Simulation summary

LiPSe2 (Cc) | PET-MAD-S 1.6 (machine-learned potential) | bulk modulus 21 GPa
L12 TiPd3 (Pm-3m) | DFT (PBE) | density 10.10 g/cm³ | mean distance to the nearest neighbour 2.774 Å | lattice constant a 3.923 Å | mean distance from the Pd site to its 12 nearest neighbours 2.774 Å [experiment: a = 3.82 Å (diffraction)]
tetragonal Pb3ZrTi2O9 (P4mm), +0.5% uniaxial strain along [001] | DFT-LDA | volume 13 Å³/atom
NaInF4 (R-3m) | DFT (PBE) | lowest optical phonon at the zone centre (negative if imaginary) 119.7 cm⁻¹
rhombohedral ZnGeN2 (R3m), at 10 GPa | PET-MAD-S 1.6 (machine-learned potential) | lowest optical phonon at the zone centre (negative if imaginary) 130.1 cm⁻¹
orthorhombic TiTaC (Imma), +0.75% biaxial strain in the (001) plane | DFT (PBEsol) | energy relative to the unstrained cell 0.317 meV/atom | mean in-plane stress, positive in tension 0.222 GPa
KBiCl4, atomically thin sheet | RPBE+D3 (remark: doubtful) | electron effective mass 0.66 m_e
hexagonal ordered Ge1.5Sn1.5N4 (P-6), at 10 GPa | DFT (PBE) | electron effective mass 0.18 m_e